Q: What does HSE06 hybrid DFT give for CuLi4Cl5 (R3m)?
A: The V/N is 20.5 A^3/atom.

Task: estimate the r2SCAN meta-GGA result for discandium carbide (P-3m1) (-2.25% (0001) biaxial strain).
Answer: V/N 17.3 A^3/atom

Task: estimate the DFT (PBEsol) result for AgRhP2O8 (C2/m) (+3% (001) biaxial strain) (remark: doubtful).
Answer: V/N 12.4 A^3/atom

Task: estimate the HSE06 hybrid DFT result for Hg6Mg2Sr (Immm) (+3.6% (001) biaxial strain).
Answer: V/N 26.4 A^3/atom

Task: estimate the DFT (PBEsol) result for ordered CdS0.25Se0.5Te0.25 (Pmm2) (at a pressure of 2 GPa).
Answer: V/N 27.7 A^3/atom

Task: estimate the MACE-MPA-0 (machine-learned potential) result for ZnNb4C2As (P-6m2).
Answer: V/N 14.7 A^3/atom

Task: estimate the PET-MAD-S 1.6 (machine-learned potential) result for GaY3Se2 (Immm) (at a pressure of 1.5 GPa).
Answer: V/N 24.5 A^3/atom

Q: What does MACE-MPA-0 (machine-learned potential) give for Ni7Co (Fm-3m)?
A: The V/N is 10.9 A^3/atom.

Task: estimate the r²SCAN+D3(BJ) result for arsenic monoselenide (Cmc2_1) (at a pressure of 4.5 GPa).
Answer: V/N 20.8 A^3/atom
Measurements on AsSe (P21/c) at ambient pressure find a volume of 26.63 Å³/atom (diffraction).

Task: estimate the r2SCAN meta-GGA result for ilmenite-type CuVO3 (R-3).
Answer: V/N 9.9 A^3/atom

Task: estimate the SOGGA result for VMnB6 (Cm).
Answer: V/N 7.3 A^3/atom

Q: What does DFT-LDA give for LiH3O2 (C2/m) (+1.5% biaxial strain in the (001) plane)?
A: The V/N is 6.8 A^3/atom.
Experimentally, unstrained LiH3O2 (C2/m) has a volume of 7.59 Å³/atom (diffraction).

Task: estimate the rev-vdW-DF2 result for mercurous iodide (I4/mmm) (-3% (001) biaxial strain).
Answer: V/N 33.7 A^3/atom
As measured, unstrained HgI (I4/mmm) has a volume of 35.39 Å³/atom (diffraction).

Q: What does r2SCAN meta-GGA give for Ti (P6/mmm)?
A: The V/N is 17.0 A^3/atom.
Experiment gives Ti (P63/mmc) a volume of 17.66 Å³/atom (diffraction).

Q: What does DFT (PBEsol) give for Ta3Ni4 (I4/mmm) (+1% uniaxial strain along [100])?
A: The V/N is 13.5 A^3/atom.

Task: estimate the r2SCAN meta-GGA result for silver tantalate (C2/m).
Answer: V/N 13.3 A^3/atom
Measurements on AgTaO3 (R3c) find a volume of 12.10 Å³/atom (diffraction).

Q: What does HSE06 hybrid DFT give for Bi2MgO4 (C2/m) (at a pressure of 4.5 GPa)?
A: The V/N is 13.6 A^3/atom.

Q: What does DFT (PBEsol) give for AlBSb2 (R3m)?
A: The V/N is 23.3 A^3/atom.

Q: What does MACE-MPA-0 (machine-learned potential) give for CoLa2MgC (P4/mmm) (at a pressure of 2 GPa)?
A: The V/N is 21.2 A^3/atom.

Q: What does r²SCAN+D3(BJ) give for 1T-Nb2CS2 (P-3m1)?
A: The V/N is 15.9 A^3/atom.
In experiments on it, the volume is 15.82 Å³/atom (diffraction).

Task: estimate the EAM (force field) result for CoPt3Pd4 (C2/m).
Answer: V/N 14.3 A^3/atom

Q: What does vdW-DF3-opt2 give for Bi2CdSrRb2 (P-4m2)?
A: The V/N is 39.9 A^3/atom.

Q: What does HISS give for Mg2Ge3 (C2/m)?
A: The V/N is 19.3 A^3/atom.

Task: estimate the AM05 result for PtV4 (Fmmm) (at a pressure of 12 GPa).
Answer: V/N 12.8 A^3/atom

Task: estimate the PET-OMat-S+D3(BJ) (machine-learned potential) result for MgCa4Te5 (R-3m).
Answer: V/N 29.9 A^3/atom

Task: estimate the r2SCAN meta-GGA result for CuRh4Sc5 (P4/mmm).
Answer: V/N 16.7 A^3/atom

Task: estimate the PET-MAD-S 1.6 (machine-learned potential) result for SnGe5 (Cm) (at a pressure of 0.5 GPa).
Answer: V/N 24.8 A^3/atom

Task: estimate the r2SCAN meta-GGA result for rocksalt potassium bromide (uniaxially strained by +3% along [111]).
Answer: V/N 36.0 A^3/atom
Measurements on unstrained KBr (Fm-3m) find a volume of 35.69 Å³/atom (diffraction).

Q: What does DFT (PBEsol) give for YCo5 (P6/mmm) (+1.5% uniaxial strain along [11-20])?
A: The V/N is 13.2 A^3/atom.
In the lab, unstrained YCo5 (P6/mmm) shows a volume of 14.02 Å³/atom (diffraction).

Task: estimate the DFT (PBEsol) result for CuNi2Ca2 (Immm).
Answer: V/N 17.8 A^3/atom

Q: What does PET-OMat-S (machine-learned potential) give for Ga2Al2N3As (P3m1) (uniaxially strained by -3.6% along [0001])?
A: The V/N is 13.5 A^3/atom.

Task: estimate the MACE-MPA-0 (machine-learned potential) result for ordered Sn0.75Si0.25 (Pmma).
Answer: V/N 31.2 A^3/atom